Compound & Symmetry & measured & Theory & Calculated E_g [eV] \\
\hline
KNO3 & R3m & - & HSE06 hybrid DFT & 5.1 \\
Li₃SbS₃ & Pna2₁ & - & r2SCAN meta-GGA & 2.7 \\
RbFeBrCl₂ & Ibam & - & HSE06 hybrid DFT & 3.4 \\
δ-Ta2O5 & P6/mmm & Ta2O5 (phase not stated): band gap 3.85 eV (crystalline) & HSE06 hybrid DFT & 2.5 \\
Cs₂AgCuCl₆ & I4/mmm & - & HSE06 hybrid DFT & 0.9 \\
ThCoAl & P-62m & - & r2SCAN meta-GGA & 0.0 \\
VO₂ & Pbcn & VO2 (monoclinic M1, P21/c): optical gap 0.6 eV (insulating phase) & r2SCAN meta-GGA & 0.0 \\
Sr₄Bi₂O & I4/mmm & - & r2SCAN meta-GGA & 1.3 \\
KLi2As & Pmmn & - & HSE06 hybrid DFT & 1.4 \\
NiCuAl & P-3m1 & - & r2SCAN meta-GGA & 0.0 \\
Be(BF4)2 & P-4 & - & HSE06 hybrid DFT & 10.9 \\
Li₂MnSeS & I2₁2₁2₁ & - & r2SCAN meta-GGA & 2.9 \\
BiCdO₂I & C2/m & BiCdO2I (alloy, I4/mmm): band gap 2.52 eV (nanostructure, optical absorption edge) & HSE06 hybrid DFT & 3.5 \\
B1 MgS & - & - & HSE06 hybrid DFT & 3.8 \\
NH₄I₇ & R3m & - & DD-r2SCANH with spin-orbit coupling & 1.8 \\
Ba₂TiPoO₆ & Pmmn & - & HSE06 hybrid DFT & 3.6 \\
YAg₂BiSe₄ & Imma & - & HSE06 hybrid DFT & 1.0 \\
Sc₂Se₃ & Fddd & band gap 2.13 eV & HSE06 hybrid DFT & 1.5 \\
FeNbBr₆ & C2 & - & PBE+U & 0.1 \\
RbAu₃S₂ & P-3m1 & - & HSE06 hybrid DFT & 2.6 \\
ScHBrCl & P6₃mc & - & HSE06 hybrid DFT & 3.9 \\
CoMnFe₂O₆ & R3 & - & HSE06 hybrid DFT & 2.2 \\
Mn₄SnTe₂ & I4/mmm & - & r2SCAN+rVV10 & 0.7 \\
Ra₃Ba₅Pb₄ & Pm & - & HSE06 hybrid DFT & 0.2 \\